Crystal & Symmetry & System & Theory & Calculated smallest direct gap [eV] & experimental value \\
\hline
InB₂N₃ & Cm & sheared by +4.5% between the [100] and [010] axes & PBE0@PBE & 4.406 & - \\
ordered W₀.₂₅Mo₀.₇₅S₁.₅Se₀.₅ & Cm & under 3 GPa pressure & HSE06@PBE & 1.904 & - \\
ordered Rb₀.₅K₀.₅LuS₂ & C2/m & - & HSE & 3.438 & - \\
ordered Mg₀.₅Zn₀.₅O & P3m1 & -1% isotropic strain within the (101̄0) plane & HSE06@PBE & 3.471 & Mg0.5Zn0.5O (alloy, P63mc): band gap 4.5 eV (film) \\
PbSe & P63/mmc & - & r²SCAN & 1.475 & PbSe (rocksalt, Fm-3m): smallest direct gap 0.29 eV (300 K) \\
rock salt barium monotelluride & Fm3̄m & - & GW (G₀W₀@PBE) & 2.913 & - \\
HfZr2TiO8 & P-4m2 & at 16 GPa & GGA-PBE & 2.399 & - \\
lonsdaleite (carbon) & P6₃/mmc & - & GW (G₀W₀@LDA) & 6.755 & C (diamond, Fd-3m): smallest direct gap 7.02 eV (single crystal, 295 K, type IIb, optical) \\
GeCO₄ & C2 & constrained to the SiCO₄ lattice & r²SCAN & 4.900 & - \\
NaNbS₂ & P6₃/mmc & - & GGA-PBE & 1.378 & - \\
AlB3N4 & Imm2 & - & DFT-LDA & 2.676 & - \\
ScInGeSiO7 & P1 & - & HSE & 5.172 & - \\